Cu2PbO2 in C2/c was studied in revPBE+D3, where its formation energy from the elements equals -0.53 eV atom⁻¹.

Heusler GaHfPd2 was studied in optB88-vdW, where its formation energy from the elements equals -0.71 eV atom⁻¹.

antifluorite Na2S was studied in BLYP, where its formation energy from the elements equals -1.23 eV atom⁻¹. As measured, it has a formation enthalpy of -364.8 kJ/mol, or -1.26 eV/atom (298 K).

Heusler AlHfNi2 in Fm-3m was studied in r2SCAN, corrected for spin-orbit coupling, where its formation energy from the elements equals -0.64 eV atom⁻¹. Measurements on it find a formation enthalpy of -232.8 kJ/mol, or -0.6032 eV/atom (high-temperature direct synthesis calorimetry).

Within DFT (LDA), Cu2Sc in I4/mmm is found to have a formation energy from the elements of -0.27 eV atom⁻¹.

tetragonal KO2 in I4/mmm was studied in LAK, where its formation energy from the elements equals -1.00 eV atom⁻¹. In the lab, it shows a formation enthalpy of -284.9 kJ/mol (298.15 K, National Bureau of Standards evaluation of measured thermochemical data).

Within optB86b-vdW, C14 Mn2Hf is found to have a formation energy from the elements of -0.30 eV atom⁻¹. Experiment gives Mn2Hf (P63/mmc) a formation enthalpy of -61 kJ/mol (give or take 0.021, by direct synthesis calorimetry).

orthorhombic PdSe2 was studied in vdW-DF-cx, where its formation energy from the elements equals -0.28 eV atom⁻¹.

Within r2SCAN+D4, sursassite Mn2Al3Si3O14H3 is found to have a formation energy from the elements of -2.65 eV atom⁻¹.

Within vdW-DF-cx, IrGe in Pnma is found to have a formation energy from the elements of -0.31 eV atom⁻¹. Experiment gives it a formation enthalpy of -66.21 kJ/mol (direct synthesis calorimetry).

Within revPBE+D3, ZnErCsSe3 in Cmcm is found to have a formation energy from the elements of -1.40 eV atom⁻¹.

AuCu3-type Pd3La was studied in vdW-DF-cx, where its formation energy from the elements equals -0.81 eV atom⁻¹.

ScF3 in Pm-3m was studied in HSEsol, where its formation energy from the elements equals -4.22 eV atom⁻¹. In experiments on it, the formation enthalpy is -389.4 kcal/mol (298 K).

Tl3AsS4 fangite was studied in BEEF-vdW, where its formation energy from the elements equals -0.35 eV atom⁻¹.

zinc-blende CuF was studied in DFT (LDA), where its formation energy from the elements equals -0.82 eV atom⁻¹.

Within rev-vdW-DF2, m-HfO2 is found to have a formation energy from the elements of -3.69 eV atom⁻¹. In experiments on it, the formation enthalpy is -1144.7 kJ/mol (monoclinic, 298 K).

FeBiBa2S5 in Pnma was studied in hybrid DFT (HSE06), where its formation energy from the elements equals -1.39 eV atom⁻¹.

Within PBE0, CrSrO4 in P2_1/c is found to have a formation energy from the elements of -2.22 eV atom⁻¹. As measured, it has a formation enthalpy of -1435 kJ/mol (monoclinic).

Within PET-OMat (a learned potential that was trained on PBE), at its own relaxed structure and not DFT's, YAu2 in I4/mmm is found to have a formation energy from the elements of -0.89 eV atom⁻¹. Measurements on it find a formation enthalpy of -253.8 kJ/mol, or -0.8768 eV/atom (high-temperature direct synthesis calorimetry).

Within r2SCAN+rVV10, corrected for spin-orbit coupling, Pb3Sc5 in P6_3/mcm is found to have a formation energy from the elements of -0.63 eV atom⁻¹. Experiment gives it a formation enthalpy of -490 kJ/mol (give or take 0.03, by direct synthesis calorimetry).

Within vdW-DF-cx, MgAl2O4 spinel in Fd-3m is found to have a formation energy from the elements of -3.12 eV atom⁻¹. When it is measured, the formation enthalpy is -2288 kJ/mol (spinel, 298 K).

Within LAK, B2 YAu in Pm-3m is found to have a formation energy from the elements of -0.82 eV atom⁻¹.

SnCdTl2Se4 in I-42m was studied in HSE06+D3, where its formation energy from the elements equals -0.54 eV atom⁻¹.

Within r2SCANh, hexagonal CdSe is found to have a formation energy from the elements of -0.81 eV atom⁻¹. Measurements on it find a formation enthalpy of -136.6 kJ/mol (α, 298.15 K, emf).

Within revPBE, RbY(TeO3)2 in Pnma is found to have a formation energy from the elements of -1.76 eV atom⁻¹.

α-SnSe in Pnma was studied in B3LYP, where its formation energy from the elements equals -0.44 eV atom⁻¹. When SnSe (Pnma) is measured, the formation enthalpy is -21.7 kcal/mol (298 K, hot-zone calorimetry).

Re2C in P6_3/mmc was studied in PBE+D3, where its formation energy from the elements equals -0.08 eV atom⁻¹.

double perovskite WZnBa2O6 was studied in r2SCAN+D3, where its formation energy from the elements equals -2.75 eV atom⁻¹.

Lu5Si3 in P6_3/mcm was studied in DFT-PBEsol, where its formation energy from the elements equals -0.74 eV atom⁻¹.

Within DFT-PBE, PtLa in Cmcm is found to have a formation energy from the elements of -1.17 eV atom⁻¹. Measurements on it find a formation enthalpy of -199 kJ/mol (298 K, high temperature calorimetry).

CuSO4·5H2O in P-1 was studied in revTPSS, where its formation energy from the elements equals -0.91 eV atom⁻¹. When it is measured, the formation enthalpy is -2279.7 kJ/mol for CuSO4(H2O)5.

Within HSEsol, D022 Pd3Ta in I4/mmm is found to have a formation energy from the elements of -0.61 eV atom⁻¹. Experiment gives it a formation enthalpy of -144.4 kJ/mol (direct synthesis calorimetry at 1473 K).